GeSi3 (C2/m), (100) surface, 12.7 Å film, hydrogen-capped / DFT (PBE) / computed E_g^dir 1.100 eV
Mg2Ti3O8 (C2/m) / DFT (PBEsol) / computed E_g^dir 2.581 eV
BiSb (bismuth antimonide) (R3m), (11-20) slab, 8.8 Å slab / DFT-LDA (remark: doubtful: the gap is so narrow that the bands may be crossed or inverted) / computed E_g^dir 0.258 eV
InGaSSe (P63mc) / HSE06@PBE / computed E_g^dir 1.624 eV
LuGaO3 (C2/m), (001) slab, 11.9 Å slab / hybrid DFT (HSE06) / computed E_g^dir 3.228 eV
SnGe2SeTe2 (P3m1) / rSCAN / computed E_g^dir 0.349 eV
Ga3SbAs2 (P3m1), (11-20) slab, 10.4 Å slab / HSEsol / computed E_g^dir 1.310 eV
MgZnO2 (C2/m), (010) slab, 4.5 Å slab / DFT (PBEsol) / computed E_g^dir 0.238 eV; vs experimental value: MgZnO2 (alloy, P63mc): band gap = 4.5 eV (film)
YScInN3 (I4mm), (110) slab, 4.7 Å slab / DFT (PBEsol) / computed E_g^dir 0.486 eV
wakefieldite (yttrium orthovanadate), (100) slab, 10.7 Å slab / PBE+U / computed E_g^dir 3.138 eV; vs experimental value: bulk YVO4 (I41/amd): optical gap = 4.0 eV (absorption edge, approximate)
CdZnCl2Br2 (Cm), atomically thin sheet, 2 layers thick / PBE0@PBE / computed E_g^dir 5.409 eV
CuPt-ordered InGaP2 / DFT-LDA (remark: doubtful: the result may owe much to the strain of another method's geometry) / computed E_g^dir 0.532 eV; vs experimental value: band gap = 1.85 eV (CuPt-ordered, 298 K, ordered alloy, smallest gap observed)
RbBH4 (rubidium tetrahydroborate), (001) surface slab, approximately 10 Å thick, indexed in the ordered unit cell, with F on the outermost H sites / DFT (r2SCAN) / computed E_g^dir 6.059 eV
Hg2Zn3S5 (R3m), (11-20) surface, 3.9 Å film / HSEsol / computed E_g^dir 2.959 eV
chalcopyrite copper aluminum sulfide / hybrid DFT (HSE06) / computed E_g^dir 3.001 eV; vs experimental value: band gap = 3.46 eV
alpha-cristobalite silicon dioxide (P43212) / HSE06@PBE / computed E_g^dir 7.408 eV; vs experimental value: SiO2 (P42/mnm): optical gap = 8.75 eV (single crystal, 290 K, optical absorption threshold)
β-V2O5 (P21/m), sheet, 2 layers / optB88-vdW / computed E_g^dir 1.803 eV; vs experimental value: bulk V2O5 (Pmmn): smallest direct gap = 2.3 eV (powder, diffuse reflectance)
3R-tungsten disulphide (R3m), atomically thin sheet, 4 layers thick / r2SCAN+rVV10 / computed E_g^dir 1.801 eV; vs experimental value: bulk WS2 (3R, R3m): smallest direct gap = 2.06 eV (77 K, A exciton transition energy, exciton binding not added)
WMoSe2Te2 (Pmn21), atomically thin sheet, 1 monolayer / r2SCAN+D3(BJ) (remark: doubtful: the gap is so narrow that the bands may be crossed or inverted) / computed E_g^dir 0.044 eV
SnO2 (P3221), (0001) surface, 6.3 Å film / DFT (PBEsol) / computed E_g^dir 1.490 eV; vs experimental value: bulk SnO2 (rutile, P42/mnm): band gap = 3.5 eV
Li2CaSiO4 (lithium calcium silicate) (I-42m), (100) slab, 10.1 Å slab / DFT (r2SCAN) (remark: doubtful: the cell may not be fully relaxed) / computed E_g^dir 4.424 eV
monoclinic sodium hydroxide, (010) slab, 6.7 Å slab / HSE06@PBE / computed E_g^dir 4.378 eV
In3Ga3Sb2As4 (Cm), (010) slab, 19.2 Å slab / DFT-LDA / computed E_g^dir 0.222 eV
KYS2 (R-3m) / DFT (PBEsol) / computed E_g^dir 2.938 eV